Calculated properties

[PBEsol] BaZnF4 [Cmc21], (010) surface, 14.6 Å film: ionization potential (IP) = 7.27 eV
[HSEsol] ZrSnS4 [#12], two-dimensional crystal, thickness 1 layer: ionization potential (IP) = 7.22 eV
[PBE] Cd5SeTe4 [R3m], (11-20) surface, 6.9 Å film: ionization potential (IP) = 5.36 eV
[PBE] Ga2NP (11-20) surface [#160], 3.6 Å thick layer: ionization potential (IP) = 5.67 eV
[PBE+D3(BJ)] CuInTe2 [#115], two-dimensional crystal, thickness 1 layer: ionization potential (IP) = 4.56 eV
[HSE06@PBE] SC16 AlAs (001) surface, 13.9 Å thick layer: ionization potential (IP) = 5.65 eV [lab value: AlAs (F-43m): ionisation energy 6 eV]
[optB88-vdW] Cd2ZnTe3 (010) surface [#44], 13.5 Å thick layer: ionization potential (IP) = 5.24 eV
[rVV10] W2CrMoO12 [#8], two-dimensional crystal, thickness 1 layer (remark: doubtful): ionization potential (IP) = 8.10 eV
[LDA] MgCdZnTe3 (10-10) surface [#186], 3.9 Å thick layer: ionization potential (IP) = 5.55 eV
[HSE06] ZrTiSn2S4Se4, two-dimensional crystal (remark: doubtful): ionization potential (IP) = 6.27 eV
[LDA] InGaSeTe (100) surface [#5], 8.4 Å thick layer: ionization potential (IP) = 5.10 eV
[r2SCAN] ordered CaCl1.5Br0.5 (11-20) surface [#187], 7.1 Å thick layer: ionization potential (IP) = 6.58 eV
[PBEsol] ordered Mg0.5Zn0.5O (11-20) surface [#166], 6.0 Å thick layer: ionization potential (IP) = 4.91 eV
[HSE06@PBE] Ag2ClBr [R-3m], (11-20) surface, 5.9 Å film: ionization potential (IP) = 6.50 eV
[PBE] CdI2-type HfSe2, two-dimensional crystal, number of layers: 2: ionization potential (IP) = 5.44 eV
[PBE] Mo3SeS5, two-dimensional crystal (remark: doubtful): ionization potential (IP) = 5.97 eV
[PBEsol] Ge4Si3C (010) surface [#8], 9.4 Å thick layer: ionization potential (IP) = 4.82 eV
[LAK] 1T-SnSe2 [P-3m1], sheet, 4 layers: ionization potential (IP) = 6.23 eV
[LAK] BiSbSe3, Ti substituting for Bi in a sheet, 1 in 4 (remark: doubtful): ionization potential (IP) = 4.64 eV
[PBEsol] TlBiTe2, (11-20) surface slab, ~11 Å thick, outermost Bi replaced by Lu: ionization potential (IP) = 4.48 eV
[HSE06@PBE] wurtzite CdTe [P63mc], (11-20) surface, 9.3 Å film: ionization potential (IP) = 5.87 eV [lab value: CdTe (phase not stated): ionisation energy 5.78 eV (p-type, quoted as hole affinity)]
[HSEsol] beta-Sn3N4 [P63/m], (10-10) surface, 7.6 Å film: ionization potential (IP) = 6.54 eV [lab value: Sn3N4 (Fd-3m): ionisation energy 5.9 eV (film)]
[MS2] Sn3GeS8 [P2/m], sheet, 2 layers: ionization potential (IP) = 6.88 eV
[SCAN] CsSi (001) surface [#63], 7.8 Å thick layer: ionization potential (IP) = 2.32 eV